Calculated properties

crystal	space group	system	functional	remark	result	measured
Pb₅SnS₆	C2/m, no. 12	-	DFT (LDA)	-	volume 24.7 Å^3/atom	-
Ti₃CrTe₆	R-3, no. 148	-	PET-OMat-S (machine-learned potential)	-	VRH shear modulus G 34.25 GPa; VRH-averaged elastic modulus E 77.45 GPa; c11 78.24 GPa; c12 11.79 GPa; c13 19.12 GPa; c33 59.03 GPa	-
SrZnBiH	P3m1, no. 156	-	PET-OMat-S (machine-learned potential)	-	lowest ω_opt(Γ) (< 0 if imaginary) 89.00 1/cm	-
CoCu₆Al₇	P2/m, no. 10	under biaxial strain of +0.75% in the (001) plane	DFT-PBEsol	-	volume 12.7 Å^3/atom	-
Cu₂HgSnS₄	I-42m, no. 121	-	AM05	doubtful: it includes the strain energy of another functional's geometry	ΔHf -0.27 eV per atom	-
Mg3ZnSe3Te	Pm	-	DFT-r2SCAN	-	average of the 4 shortest interatomic distances from the Mg site 2.618 Å	-
MgAg₂F₈	I422, no. 97	-	DFT (LDA)	doubtful	electron effective mass m* 1.67 m0	-
Zn₂AsN₃	Cmc2₁, no. 36	-	DFT-r2SCAN	-	electron effective mass m* 0.20 m0	-
LiLuNiPb	F-43m, no. 216	under biaxial strain of +1% in the (001) plane	DFT-HSE06	-	volume 17.6 Å^3/atom	-
β-InSe	-	[0001] axis strained uniaxially by +1%	PET-MAD-S 1.6+D3(BJ) (machine-learned potential)	without LO-TO splitting	highest Γ-point phonon frequency 233 1/cm	unstrained InSe (P63/mmc): highest zone-centre phonon 227 cm⁻¹ (micro-Raman at room temperature)
Nb₇Ru	Im-3m, no. 229	-	rMS-RPBEl	-	ΔHf -0.13 eV per atom	-
HfZr₂Pt₂NiAl₃	Imm2, no. 44	-	HSE12s	doubtful: it includes the strain energy of another functional's geometry	energy relative to the Amm2 ordering -10.63 meV/atom	-